Calculated properties

Experimentally, unstrained C6H4F8N2O6 (P-1) has a volume of 11.69 Å³/atom (293 K, diffraction). Calculations on C6H4F8N2O6 (No. 2) (+0.8% isotropic strain within the (100) plane) with PET-OMat-S+D3(BJ) (machine-learned potential) yield a cell volume per atom of 11.5 Å³ per atom.
Calculations on CuIn2PSe2 (No. 119) with LAK yield a cell volume per atom of 26.2 Å³ per atom.
With BEEF-vdW, we obtain for BiSb5Te9 (No. 156) a cell volume per atom of 35.3 Å³ per atom.
As measured, unstrained Zr3Au (Pm-3n) has a volume of 20.64 Å³/atom (diffraction). Calculations on A15 Zr3Au (No. 223) (-1% isotropic strain within the (110) plane) with EAM (force field) yield a cell volume per atom of 22.9 Å³ per atom.
In experiments on Co (Fm-3m), the volume is 11.13 Å³/atom (diffraction). Calculations on Co (No. 63) (FM) with r2SCAN meta-GGA yield a cell volume per atom of 10.8 Å³ per atom.
With HSEsol, we obtain for cesium lutetium scandium selenide (Cs2LuScSe4) (No. 166) a cell volume per atom of 29.2 Å³ per atom.
Calculations on In4GaAlN3As3 (No. 8) (P = 10 GPa) with r2SCAN meta-GGA yield a cell volume per atom of 17.8 Å³ per atom.
Calculations on barium strontium titanium oxide (BaSrTi2O6) (No. 25) with r2SCAN meta-GGA yield a cell volume per atom of 12.5 Å³ per atom.
Calculations on Cu10AlIn (P-62m) (+1% biaxial strain in the (0001) plane) with DFT (PBEsol) yield a cell volume per atom of 12.5 Å³ per atom.
With PET-OMat-S (machine-learned potential), we obtain for chromium nickel telluride (Cr5NiTe8) (No. 10) a cell volume per atom of 23.7 Å³ per atom.
Calculations on manganese cobalt boride (MnCoB2) (No. 26) with r2SCAN meta-GGA yield a cell volume per atom of 8.0 Å³ per atom.
Calculations on calcium lanthanum gallium germanide (CaLaGaGe) (No. 38) with HSE06 hybrid DFT yield a cell volume per atom of 26.6 Å³ per atom.
Calculations on Nb10Mo intermetallic (No. 12) with MACE-MPA-0 (machine-learned potential) yield a cell volume per atom of 17.9 Å³ per atom.
With DFT (PBEsol), we obtain for Mn3Fe2Co2 intermetallic (No. 160) (-0.5% isotropic strain within the (0001) plane) a cell volume per atom of 10.0 Å³ per atom.
With vdW-DF-cx, we obtain for PdIn intermetallic (No. 221) a cell volume per atom of 17.5 Å³ per atom.
With r2SCAN meta-GGA, we obtain for TaAgCu intermetallic (No. 129) a cell volume per atom of 15.7 Å³ per atom.
Experimentally, unstrained La3Ni4Ga2 (C2/m) has a volume of 19.89 Å³/atom (diffraction). With MACE-MPA-0 (machine-learned potential), we obtain for La3Ni4Ga2 intermetallic (No. 12) (+0.8% isotropic strain within the (100) plane) a cell volume per atom of 19.9 Å³ per atom.
With PET-MAD-S 1.6 (machine-learned potential), we obtain for titanium gallium platinum phosphide (TiGaPt10P2) (No. 139) a cell volume per atom of 15.2 Å³ per atom.
Experimentally, LaN (Fm-3m) has a volume of 18.62 Å³/atom (diffraction). Calculations on rock-salt LaN (No. 225) with MS2 yield a cell volume per atom of 18.3 Å³ per atom.
Calculations on C2H12Ga2N2 (No. 14) with r2SCAN+D3(BJ) yield a cell volume per atom of 9.4 Å³ per atom.
With HSE06 hybrid DFT, we obtain for zirconium zinc carbide (Zr5Zn2C3) (No. 166) a cell volume per atom of 16.4 Å³ per atom.
Calculations on iron gallium nitride (Fe8GaN4) (No. 87) with DFT (PBEsol) yield a cell volume per atom of 9.3 Å³ per atom.
Calculations on Cu12Ga3Ge (Fmm2) with r2SCAN meta-GGA yield a cell volume per atom of 12.2 Å³ per atom.
With MACE-MPA-0 (machine-learned potential), we obtain for RePt2 intermetallic (No. 141) a cell volume per atom of 15.4 Å³ per atom.